DFT results

* V2RuOs in Fm-3m: r2SCAN enthalpy of formation -0.33 eV/atom
* (001)-oriented Sc$_{16}$Co$_{24}$Ir$_7$As surface in C2/m: r2SCAN specific surface energy 2.07 J/m²
* (100)-oriented HgAl$_2$Se$_4$ surface in Fd$\bar{3}$m: r2SCAN specific surface energy 0.40 J/m²
* orthorhombic antiperovskite Ca$_3$AsN, neutral Ca monovacancy, under calcium-rich conditions: r2SCAN E$_f$ 3.74 eV
* (10$\bar{1}$0)-oriented BaMg$_2$O$_3$ surface in P$\bar{3}$m1: r2SCAN (remark: perhaps lowered by a distortion) specific surface energy 0.23 J/m²
* (100)-oriented antiperovskite Sc$_3$InN surface: RPBE DFT-RPBE adsorption energy E$_{ads}$ of H -0.75 eV
* CrSi$_{31}$O$_{64}$ in C2: HSE06 calculated bandgap 4.19 eV
* ZrTa$_5$C$_6$ in C2/m: r2SCAN bulk modulus 321 GPa
* Tl$_2$Cu$_2$ZrTe$_4$ in C2/m: HSE06 calculated minimum direct energy gap 0.18 eV, calculated E$_g$ (with SOC) 0.00 eV
* Sm$_2$Ir$_2$Cd in Immm: r2SCAN enthalpy of formation -0.72 eV/atom
* Ba$_3$Sr$_4$O$_7$ in R$\bar{3}$m: HSE06 calculated minimum direct energy gap 4.05 eV, calculated E$_g$ (with SOC) 4.00 eV
* fluorite-type PtSn$_2$ in Fm$\bar{3}$m: LDA V/N 21.9 Å3/atom; vs expt.: volume = 22.25 Å³/atom (diffraction)
* normal spinel Mg2TiO4 in Fd-3m, neutral O vacancy: r2SCAN change in net spin moment caused by a single vacancy 0.00 μB
* Ba$_2$Pd$_5$Au$_{12}$ in R$\bar{3}$m, compare: mixture: PBEsol DFT energy gap at the PBEsol level 0.00 eV
* 4H-SiC in P63mc, start: r²SCAN: G0W0 from r2SCAN G0W0-corrected r2SCAN minimum direct band gap 4.70 eV, lowest direct bandgap relative to the fundamental bandgap (one-shot GW from r2SCAN) 1.24 eV; vs expt.: SiC (cubic, F-43m): smallest direct gap = 6.0 eV (300 K)
* (21$\bar{3}$0)-oriented PrInO$_3$ surface in P6$_3$cm: r2SCAN specific surface energy 1.00 J/m²
* (102)-oriented Zn$_2$SiSe$_4$ surface in I$\bar{4}$: r2SCAN+rVV10 specific surface energy 0.69 J/m²
* CaZnGeO$_4$ in Pnma: r2SCAN+U V/N 12.9 Å3/atom
* NaBiTe$_2$ in R$\bar{3}$m: an optimally tuned hybrid with spin-orbit coupling calculated bandgap 0.77 eV
* Ge$_3$TeS$_2$ in P3m1: rev-vdW-DF2 enthalpy of formation -0.20 eV/atom
* Mg$_3$Al$_{14}$O$_{24}$ in Cm: r2SCAN V/N 9.4 Å3/atom
* LiTa$_{11}$Si$_{24}$ in C2, element: Li: r2SCAN, harmonic 1D u$_{rms}$(Li) at 298 K (r2SCAN) 0.106 Å
* MgHfB4 in P6/mmm, (0001) surface: RPBE DFT-RPBE adsorption energy E$_{ads}$ of N 0.88 eV
* CaCd$_2$P$_2$ in P$\bar{3}$m1, neutral Cd monovacancy, under cadmium-rich conditions: r2SCAN E$_f$ 1.78 eV
* Nb$_{10}$C$_7$ in C2/m: r2SCAN total magnetic moment per atom 0.00 μ_B/atom
* BeHgTe2 in I-42d: evGW0 calculated bandgap 2.09 eV
* PbZrO3 in Pbam, Bi on Zr's site: the study of a defect (r2SCAN, against HSE06's band edges) defect formation enthalpy at mid-gap E$_F$ under the growth conditions most favourable to the defect 0.39 eV
* CdIn$_4$Sb$_4$Se in R3m: r2SCAN+rVV10 enthalpy of formation -0.29 eV/atom
* half-Heusler LiMgP in F-43m: r2SCAN bulk modulus 57 GPa
* (221)-oriented Ti$_2$MoIr surface in Fm$\bar{3}$m: r2SCAN+rVV10 work function φ 3.98 eV
* Cu$_2$MgSnTe$_4$ in I$\bar{4}$2m: DD-RSH-CAM with spin-orbit coupling calculated bandgap 0.94 eV
* Sr3PtSb2 in Pnma: r2SCAN+rVV10 total magnetic moment per atom 0.00 μ_B/atom